Calculated properties

Formula & Symmetry & Functional & Result & lab value \\
\hline
Ta2Ag & P-3m1 & DFT (PBE) & density of states within about 0.2 eV of the Fermi level 0.758 states/eV per atom; mean Fermi velocity 4.809 10⁵ m/s; shear modulus (Hill average) 45.15 GPa; Young's modulus (Hill average) 124.0 GPa; elastic constant C11 244.5 GPa; elastic constant C12 116.2 GPa & - \\
cubic perovskite strontium ferrate(IV) & - & DFT (PBE) & density of states within about 0.2 eV of the Fermi level 0.222 states/eV per atom; spin polarisation near the Fermi level -29.38 %; largest spin moment on one atom 2.776 μB & ordered moment = 2.96 μB (for Fe, at 2 K, by neutron diffraction, on a single crystal) \\